We ran TPSS on Co₂GaLa (space group R3̄m, No. 166) (remark: doubtful: it includes the strain energy of another functional's geometry) and found that its heat of formation is -0.22 eV atom⁻¹.
When InGa6P5As2 (space group R3m) (-0.75% uniaxial strain along [11-20]) is calculated with DFT-r2SCAN, the computed direct band gap is 0.836 eV.
When As₂Li₃Sc (space group P3̄m1, No. 164) is calculated with DFT-HSE06, the modulus of rigidity (Hill average) is 51.00 GPa, the aggregate Young's modulus Y (VRH) is 120.2 GPa, the second-order elastic constant C11 is 138.2 GPa, the second-order elastic constant C12 is 32.67 GPa, the second-order elastic constant C13 is 24.01 GPa and the second-order elastic constant C33 is 123.7 GPa.
Experimentally, unstrained CuInS2 (I-42d) has a volume of 21.22 Å³/atom (diffraction). When chalcopyrite CuInS₂ (biaxially strained by +1.5% in the (001) plane) is calculated with DFT-PBEsol, the atomic volume is 20.9 Å^3/atom.
When C₄MgN₄PbS₄ (space group I4̄, No. 82) is calculated with DFT-PBEsol, the heat of formation is -0.04 eV atom⁻¹.
We ran DFT-r2SCAN on Au₂PtTi (space group Cmcm, No. 63) and found that its volumetric mass density is 16.23 g/cm³, its mean nearest-neighbor separation is 2.747 angstrom, its lattice parameter along the a axis is 5.686 angstrom, its b is 9.655 angstrom, its c is 4.747 angstrom and its average Au-site bond length (12 nearest neighbors) is 2.853 angstrom.
When CdPb₃S₄ (space group R3̄m, No. 166) is calculated with WC, the directionally averaged hole effective mass (harmonic mean) is 0.312 m₀.
We ran PBEsol+D3(BJ) on B₄InNSb₄ (space group R3m, No. 160) and found that its atomic volume is 17.2 Å^3/atom.